Calculated properties

According to HSE06, YZn₂SbO₆ in No. 146 has a volume of 11.9 Å³ per atom.
According to r2SCAN, Lu₃Pd₂PtPb₃ in No. 189 has a volume of 21.9 Å³ per atom.
At the r2SCAN level, BaCaF₄ in No. 36 shows a volume of 17.6 Å³ per atom.
At the r2SCAN level, BaAu₄Cd₂ in No. 140 shows a volume of 23.2 Å³ per atom.
When YAlSi (Cmcm) is measured, the volume is 19.57 Å³/atom (diffraction). At the r2SCAN level, YAlSi in No. 109 shows a volume of 20.3 Å³ per atom.
Experiment gives NbSeBr3 (P2/c) a volume of 28.31 Å³/atom (293 K, diffraction). At the r2SCAN+D4 level, NbSeBr₃ in No. 176 shows a volume of 37.5 Å³ per atom.
In experiments on MnS (Fm-3m), the volume is 17.82 Å³/atom (diffraction). At the r2SCAN level, α-manganous sulfide in No. 225 shows a volume of 17.3 Å³ per atom.
According to r2SCAN+D4, Ge₂SeCl₂ in No. 164 has a volume of 24.8 Å³ per atom.
According to r2SCAN+rVV10, MnP-type ruthenium monoarsenide has a volume of 15.1 Å³ per atom.
At the r2SCAN level, LuPtSi in No. 216 shows a volume of 20.3 Å³ per atom.
In experiments on HI (C2/c), the volume is 28.91 Å³/atom (diffraction). According to r2SCAN+rVV10, HI in P-4 has a volume of 28.4 Å³ per atom.
According to r2SCAN, TiMoRu₂As₂ in No. 160 has a volume of 16.7 Å³ per atom.